La<sub>3</sub>AlO<sub>6</sub> [Pm, monoclinic] was studied in SevenNet-l3i5 (machine-learned potential), where its volume equals 14.9 Å³ per atom.
Within MACE-MPA-0 (machine-learned potential), InHg<sub>3</sub>O<sub>2</sub> [Pmma, orthorhombic] is found to have a volume of 21.8 Å³ per atom.
Within DFT-PBEsol, Pt2PbSi [Pmc21] is found to have a volume of 19.4 Å³ per atom.
WMoN2 [P3m1] (P3m1 order with 6% unlike pairs) was studied in DFT-PBEsol, where its volume equals 9.9 Å³ per atom.
TiTaO<sub>4</sub> [Cmmm, orthorhombic] was studied in DFT-PBEsol, where its volume equals 11.1 Å³ per atom.
Within SevenNet-l3i5 (machine-learned potential), ilmenite-type NiTiO<sub>3</sub> is found to have a volume of 10.4 Å³ per atom. When NiTiO3 (R-3) is measured, the volume is 10.08 Å³/atom (diffraction).
K<sub>4</sub>SiCO<sub>6</sub> [C2, monoclinic] (under 8 GPa pressure) was studied in DFT-PBE, where its volume equals 14.7 Å³ per atom.
Ti<sub>2</sub>CO<sub>2</sub> [I-4m2, tetragonal] was studied in PET-OMat-S+D3(BJ) (machine-learned potential), where its volume equals 12.1 Å³ per atom.
LiAg3O2 [R-3m] was studied in MACE-MPA-0 (machine-learned potential), where its volume equals 17.2 Å³ per atom. Experimentally, LiAg3O2 (Ibam) has a volume of 14.10 Å³/atom (diffraction).
Within SevenNet-l3i5 (machine-learned potential), Li<sub>4</sub>GeS<sub>3</sub>O [Cmc2<sub>1</sub>, orthorhombic] is found to have a volume of 16.7 Å³ per atom.
Within DFT-PBE, L10 CoPt [P4/mmm, tetragonal] is found to have a volume of 13.5 Å³ per atom. In the lab, it shows a volume of 13.34 Å³/atom (diffraction).
Ta<sub>2</sub>NbC<sub>3</sub> [P-62m, hexagonal] was studied in DFT-r2SCAN, where its volume equals 12.2 Å³ per atom.
Within RPBE+SOC, ScInN<sub>2</sub> [P4/mmm, tetragonal] (+1% axial strain in the [001] direction) is found to have a volume of 12.7 Å³ per atom.
Within WC, Cd<sub>3</sub>Be<sub>3</sub>SSe<sub>5</sub> [P3m1, trigonal] is found to have a volume of 21.5 Å³ per atom.
In3Cu5O4 [C2/m] (at 10 GPa) was studied in MACE-MPA-0 (machine-learned potential), where its volume equals 14.0 Å³ per atom.
Within MACE-MPA-0 (machine-learned potential), CdHgS<sub>2</sub> [P4/mmm, tetragonal] is found to have a volume of 21.5 Å³ per atom.
ScTaCl<sub>8</sub> [P2, monoclinic] was studied in PET-MAD-S 1.6+D3(BJ) (machine-learned potential), where its volume equals 26.1 Å³ per atom.
GaCdInO<sub>4</sub> [R3m, rhombohedral] (under 7.5 GPa pressure) was studied in PET-OMAD-S (machine-learned potential), where its volume equals 12.2 Å³ per atom.
Within PET-MAD-S 1.6 (machine-learned potential), Zn<sub>2</sub>GeSiN<sub>4</sub> [Pc, monoclinic] (+2.4% axial strain in the [001] direction) is found to have a volume of 10.9 Å³ per atom.
HfWO<sub>5</sub> [Pmn2<sub>1</sub>, orthorhombic] ((010) in-plane biaxial strain of -2%) was studied in DFT-PBE, where its volume equals 14.1 Å³ per atom.
LuLaIr<sub>6</sub>B<sub>4</sub> [P6/mmm, hexagonal] (+1.5% axial strain in the [0001] direction) was studied in PET-OMat-S (machine-learned potential), where its volume equals 13.8 Å³ per atom.
Within PET-MAD-S 1.6 (machine-learned potential), BaAs<sub>2</sub> [P6/mmm, hexagonal] is found to have a volume of 28.6 Å³ per atom. Experiment gives BaAs2 (Pc) a volume of 28.99 Å³/atom (diffraction).
Ho<sub>6</sub>Mn<sub>8</sub>Fe<sub>15</sub> [Fm-3m, cubic] was studied in DFT-PBE, where its volume equals 14.6 Å³ per atom.
Within MACE-MPA-0 (machine-learned potential), SrInSn [Pnma, orthorhombic] is found to have a volume of 31.3 Å³ per atom.